Computed values

HfZrO4 (Pmn21); PBEsol; lowest optical phonon at the zone centre (negative if imaginary) 89.98 cm⁻¹; mean electronic relative permittivity 6.030; long-wavelength refractive index (mean over directions) 2.456
Au4CuSi (Cmmm); PBEsol; volume 15.5 Å³ per atom
CNNb4V2 (P-3m1); PBEsol; volume 13.8 Å³ per atom
AlCNSi (P3m1), (0001) biaxial strain, ε = -2.4%; CHGNet 0.3.0+D3(BJ) (machine-learned potential); energy relative to the unstrained cell 12.01 meV/atom; mean in-plane stress, positive in tension -8.341 GPa
AlHgSeTe3Tl (P1); r2SCAN+D3(BJ)-ATM (remark: doubtful); mean electron effective mass 0.23 electron masses
Ga2TaAsO8 (Cmmm), -1.2% biaxial strain in the (010) plane; r2SCAN; energy relative to the unstrained cell 5.965 meV/atom; mean in-plane stress, positive in tension -8.007 GPa
MoPt (P4/mmm); HSE12s (remark: without LO-TO splitting); highest zone-center phonon frequency 198 cm⁻¹
CoGa2Ru (P4/mmm); PBEsol; elastic constant C13 158.7 GPa; elastic constant C33 329.8 GPa; elastic constant C44 123.9 GPa; Drude plasma energy (mean over directions) 5.243 eV; Drude plasma energy (in the basal plane) 5.331 eV; Drude plasma energy (along c) 5.063 eV
LaInSeS (Pm); HSE06; volume 25.5 Å³ per atom
NbSc2Si2V (P-4m2); WC; density of states within about 0.4 eV of the Fermi level 0.838 states/eV per atom; spin polarisation near the Fermi level 0.46 %
NaLiSc2Te4 (I-4); r2SCAN+D3(BJ); volume 35.5 Å³ per atom
Mg2Ga3AlO8 (R3m), -2.25% biaxial strain in the (0001) plane; PET-OMAD-S (machine-learned potential); energy relative to the unstrained cell 12.30 meV/atom; mean in-plane stress, positive in tension -8.837 GPa
ordered LiIn0.5Al0.5Se2 (I-4); PBEsol; elastic Debye temperature 222.4 K
ordered RuGe0.2Si0.8 (P4/mmm); LDA (remark: doubtful: it includes the strain energy of another functional's geometry); formation energy -0.61 eV per atom
antiperovskite AlCLa3, constrained to the La3AlO lattice; LDA; density of states within about 0.2 eV of the Fermi level 0.814 states/eV per atom
Se7Sn5 (C2/m); HISS (remark: doubtful); calculated band gap 0.22 eV
BrCa2Sb (P4/mmm); r2SCAN; hole mass (harmonic mean over directions) 0.168 m_e
RbS2Y (P63/mmc), (10-10) biaxial strain, ε = +0.75%; r2SCAN50+SOC; calculated band gap 5.81 eV [experimental value: RbS2Y (R-3m): band gap 4.04 eV (doped, band edge in photoluminescence excitation)]
scheelite-type BaMoO4 (I41/a); DD-RSH-CAM; calculated smallest direct gap 7.428 eV [experimental value: optical gap 4.3 eV (scheelite, powder, solid-state synthesis at 900 C, crystallite size 154 nm, UV-Vis absorption)]
Al2Te5 (Cmc21), (001) biaxial strain, ε = +1%; r2SCANh+SOC; calculated band gap 1.61 eV
VNbCSn (P-6m2); r2SCAN; resistivity at 300 K 23.8 μΩ cm
BNbSe (R-3m); optB88-vdW; density of states within about 0.2 eV of the Fermi level 0.233 states/eV per atom
AsB3PSb (Imm2); r2SCAN; longest distance from P to its first shell of neighbours 2.030 Å
In4N3P (Cm); r2SCAN (remark: without LO-TO splitting); highest zone-center phonon frequency 519 cm⁻¹